When a (100)-oriented film of Mg₅O₆Zn (about 13 Å thick, with Sn for the outermost Mg) is calculated with HSE06@PBE, the theoretical direct gap E_g,dir is 3.074 eV. When Rh2O3(II)-type In₂O₃ is calculated with r²SCAN, the average volume per atom is 12.3 Å³ per atom. In experiments on In2O3 (R-3c), the volume is 12.61 Å³/atom (diffraction). We ran PBE+D3(BJ) on HfS₃SeSn (space group Cm) and found that its average volume per atom is 23.1 Å³ per atom. We ran SevenNet-l3i5 (machine-learned potential) on CeO₄Si (space group I4₁/amd) and found that its average volume per atom is 13.0 Å³ per atom. As measured, it has a volume of 12.49 Å³/atom (diffraction). When the C₂TaTi(112̄0) surface (space group R3̄m) (6.2 Å film) is calculated with GGA-PBEsol, the E_vac − E_F is 4.12 eV. When the Al₃As₂P(100) surface (space group I4̄m2) (7.9 Å film) is calculated with r²SCAN, the conduction band minimum below the vacuum level is 4.25 eV. When ordered TaAs₀.₂₅P₀.₇₅ (space group C2) is calculated with GGA-PBEsol, the ρ_calc is 11.65 g cm⁻³, the average distance from each atom to its closest neighbor is 2.521 Å, the unit cell dimension a is 4.732 Å, the b-axis lattice constant is 11.36 Å, the c-axis length is 4.731 Å and the lattice parameter β (conventional cell) is 90.40 °. We ran GGA-PBEsol on ZrTi4N5 (space group I4/m) and found that its average volume per atom is 9.9 Å³ per atom. We ran HSE06@PBE on an isolated sheet of InTe (space group P6̄m2) (3 layers) and found that its ionization potential (IP) is 5.03 eV. We ran GGA-PBEsol on a neutral vacancy on the silicon sublattice (next to 2 Hf, 9 Si and 3 Ti) in HfSi₈Ti₂Zr (space group C222) (36-atom cell) and found that its mean outward relaxation of the nearest neighbours around the defect is -0.033 Å and its largest host-atom relaxation distance is 0.406 Å. We ran HSE06@PBE on the MgSSeZn(112̄0) surface (space group P3m1) (12.1 Å film) and found that its conduction band minimum below the vacuum level is 3.44 eV. We ran GGA-PBEsol on ordered Hf₀.₅Zr₀.₅O₂ (space group P2₁/m) and found that its unit cell dimension a is 5.153 Å, its b-axis lattice constant is 3.570 Å, its c-axis length is 7.137 Å, its ρ_calc is 8.439 g cm⁻³, its average distance from each atom to its closest neighbor is 2.064 Å and its lattice parameter β (conventional cell) is 90.00 °.